When Sr2CuO3Cl in P4/nmm is calculated with r2SCAN+U+rVV10, the share of the heat-carrying phonons' scattering that is by four-phonon collisions at 300 K by the Boltzmann equation in r2SCAN+U is 8.8 % and the free path beyond which half of the heat is carried at 300 K by the Boltzmann equation in r2SCAN+U is 19.2 nm.

We ran Boltzmann equation in PET-MAD, on a structure that the potential relaxed and DFT didn't on orthorhombic HfN5TaW in Cmc2_1, #36 (temperature: 300) and found that its mean lattice thermal conductivity at 300 K by the Boltzmann equation in a learned potential is 4.50 W/(m K), its lattice thermal conductivity in its best direction at 300 K by the Boltzmann equation in a learned potential is 7.45 W/(m K), its lattice thermal conductivity in its worst direction at 300 K by the Boltzmann equation in a learned potential is 2.73 W/(m K), its ratio of the best direction's lattice thermal conductivity to the worst's at 300 K by the Boltzmann equation in a learned potential is 2.73, its mean lattice thermal conductivity with one isotope of each element at 300 K by the Boltzmann equation in a learned potential is 4.50 W/(m K) and its mean width of the phonons, as a share of their frequency, at 300 K by the Boltzmann equation in a learned potential is 3.52 %.

We ran r²SCAN on monoclinic GeSc4Te3 in P2/c, #13 and found that its bulk modulus is 67 GPa.

We ran TASK on Ce3Th4O14 in C2/m and found that its calculated excess of the least direct gap over the band gap in TASK is 0.04 eV.

When monoclinic Ge3Ni5 in C2/c, #15 is calculated with r²SCAN, the ratio of the second-greatest to the greatest of the three principal plasma energies is 0.99, the share of sunlight that a flat surface absorbs is 42 %, the transmittance of daylight through a film 10 nm thick is 36 %, the plasmonic quality −ε1/ε2 at 250 nm is 0.00, the reflectance at 250 nm is 46 % and the contrast of the reflectance between polarisations at 250 nm is 1 points.

When wurtzite-derived N3PZn2 is calculated with r²SCAN, the calculated band gap is 3.12 eV. Experiment gives it a band gap of 3.8 eV (powder, 295 K, diffuse reflectance).

We ran r²SCAN on the (10-17) surface of CaCu6Ge2 in R-3m and found that its surface energy is 1.08 J/m².

We ran r²SCAN on tetragonal BaKO6Ta2 in P4/mmm, #123 and found that its volume is 13.2 Å³ per atom.

We ran ensemble Monte Carlo (on r2SCAN's valleys corrected by HSE06) on tetragonal BeTe2Zn in I-42d, #122 (bands: hse06, direction: fastest, kelvin: 300, field: 100, length: 50) (remark: with couplings borrowed from higher states) and found that its electron mobility along the field by Monte Carlo is 390 cm²/(V s).

When orthorhombic Mn2NPY in Cmcm, #63 is calculated with r2SCAN+DMFT at 600 K with a fixed double counting, paramagnetic, with an assumed rate for phonons, the paramagnet's resistivity at 600 K by DMFT is 181 μΩ cm.

We ran strained cells' levels (r2SCAN, without spin-orbit coupling) on InSb3Se6 in R3m and found that its electrons' deformation potential is 3.5 eV.

When CoV2S4 in C2/m is calculated with r²SCAN, the calculated band gap is 0.00 eV.

We ran r²SCAN on hexagonal N3Sc4Sn (10-10) in P6_3/mmc, #194 and found that its work function is 2.95 eV.

When tetragonal O4VY in I4_1/amd, #141 is calculated with strained cells' levels (r2SCAN, without spin-orbit coupling), the electrons' deformation potential is 0.9 eV.

We ran r²SCAN on hexagonal N2PtTi3 in P6_3/mmc, #194 and found that its width of the hyperbolic range of photon energy is 0.00 eV, its chroma C* is 2, its lightness L* is 79, its redness a* is 2, its yellowness b* is -1 and its least plasma energy over polarisations is 3.30 eV.

When hexagonal GaO3Y in P6_3cm, #185 is calculated with HSE, the net moment is 0.00 μB per atom.